Task: estimate the r2SCAN result for hexagonal tungsten silicide.
Answer: magnetic moment per atom 0.00 Bohr magnetons per atom

Task: estimate the r2SCAN result for CsMgBi (space group Cmcm).
Answer: magnetic moment per atom 0.00 Bohr magnetons per atom

Task: estimate the r²SCAN+rVV10 result for Cs3YRu4Si2P2 (space group P4/mmm).
Answer: crystal density 4.59 g cm⁻³ and E_coh per atom 4.90 eV per atom

Q: What does r2SCAN give for ZrGa2Ge(119) (space group Amm2)?
A: The surface energy γ is 1.30 J m-2.

Q: What does r2SCAN give for Re16C5N3 (space group P-6m2)?
A: The magnetic moment per atom is 0.00 Bohr magnetons per atom.

Task: estimate the r2SCAN result for Mg4Ag11Be (space group Amm2).
Answer: shear modulus μ 29 GPa and Young's modulus 79 GPa

Task: estimate the r2SCAN result for Re6C2N (space group Cmcm).
Answer: compression modulus 424 GPa

Task: estimate the r2SCAN result for LiNiIrSi (space group F-43m).
Answer: magnetic moment per atom 0.00 Bohr magnetons per atom

Q: What does r2SCAN give for NiPt2Bi3 (space group P63/mmc)?
A: The shear modulus μ is 33 GPa and the Young's modulus is 91 GPa.

Q: What does r2SCAN give for Na7O2(PO4) (space group P2_1)?
A: The heat of formation is -1.91 eV per atom.

Q: What does r2SCAN give for FeCoSi2 (space group P2_1/m)?
A: The crystal density is 6.07 g cm⁻³, the formation energy with respect to competing phases is 105 meV per atom, the E_coh per atom is 4.97 eV per atom and the D(EF) is 0.30 per eV per atom.

Task: estimate the r2SCAN result for Zr6ON2(001) (space group Pnnm).
Answer: electron work function 3.04 eV

Q: What does HSE06 give for Ni5Nb4O15 (space group P-3)?
A: The highest magnetic moment on any atom is 1.71 Bohr magnetons, the saturation magnetization is 0.00 T and the energy change from FM to the most stable non-FM ordering is -7 meV per magnetic atom.

Task: estimate the r2SCAN result for FeTiN2 (space group Pmma).
Answer: compression modulus 198 GPa

Task: estimate the PBEsol ΔSCF, scaled to measurement result for Cs2LuYSi2S8 (space group P2_1).
Answer: Ce³⁺ 4f→5d_1 excitation energy 2.93 eV and emission energy Eem of the 5d → 4f transition of Ce³⁺ 2.61 eV

Q: What does HSE06 give for Bi2Sc3SbO12 (space group P2/c)?
A: The calculated Eg (with SOC) is 2.97 eV.